First-principles data

We ran LAK on Ge3Ta5C5Sn3 in P3m1 and found that its DOS near E_F (about ±0.4 eV) is 0.469 states/eV per atom. In experiments on MgB2 (P6/mmm), the bulk modulus is 143.9 GPa (ceramic, resonant ultrasound spectroscopy). We ran DFT-PBEsol on AlB2-type magnesium diboride in P6/mmm and found that its bulk modulus K is 153 GPa. We ran PBE+U on orthorhombic CaCuOSe in Pmmm and found that its average volume per atom is 18.8 Å3/atom. We ran DFT-PBEsol on rhombohedral ScLuO₃ in R3̄c and found that its Voigt–Reuss–Hill shear modulus is 49.18 GPa, its E_VRH is 132.2 GPa, its elastic tensor component C11 is 263.0 GPa, its elastic tensor component C12 is 191.9 GPa, its elastic tensor component C13 is 77.43 GPa and its elastic tensor component C33 is 156.2 GPa. We ran DFT-PBEsol on PdNiSi in Amm2 and found that its DOS near E_F (about ±0.2 eV) is 0.253 states/eV per atom. We ran DFT-r2SCAN on cubic Cs₂PbSnBr₆ in Fm3̄m (-0.8% uniaxial strain along [001]) (remark: doubtful: the result may have an error that comes from the set-up or the analysis) and found that its m_e* is 0.19 m₀. We ran DFT-PBE on tetragonal PrAlO₂S in P4/mmm and found that its net magnetization is 0.40 μ_B/atom. When tetragonal InHF₂ in P4/mmm (-0.8% biaxial strain in the (001) plane) is calculated with DFT-PBEsol, the lattice strain perpendicular to the (001) planes is 0.194 %. When rhombohedral cadmium gallate in R3m (+4.5% shear strain between [1-100] and [0001]) is calculated with DFT-PBEsol, the average nearest-neighbor distance is 1.961 Å, the minimum first-shell coordination distance d_min of Ga is 1.845 Å and the d_max from Ga to its first coordination shell is 2.074 Å. We ran PET-OMat-S+D3(BJ) (machine-learned potential) on orthorhombic SnGe₃O₈ in Immm (+1.6% uniaxial strain along [010], other dimensions held) and found that its elastic strain energy is 3.257 meV/atom and its uniaxial stress (+ tensile, − compressive) is 6.172 GPa. When orthorhombic InGaPAs in Pmm2 is calculated with PBE0@PBE, the calculated minimum direct energy gap is 1.645 eV. We ran DFT-r2SCAN on Y2InN3 in P-3m1 and found that its enthalpy of formation is -1.30 eV atom⁻¹. When a 2D slab of hafnium ditelluride (+2% biaxial strain in its plane) is calculated with DFT-PBE (remark: doubtful), the electron work function is 4.72 eV. When Pb2ZrNbO6 in R3m is calculated with DFT-PBE (remark: doubtful: it includes the strain energy of another functional's geometry), the enthalpy of formation is -2.19 eV atom⁻¹. When orthorhombic HfSnSe₄ in Cmmm is calculated with LAK, the average volume per atom is 27.6 Å3/atom. We ran PBE+D3(BJ) on VW2NbS8 in Pmm2 and found that its net magnetization is 0.11 μ_B/atom.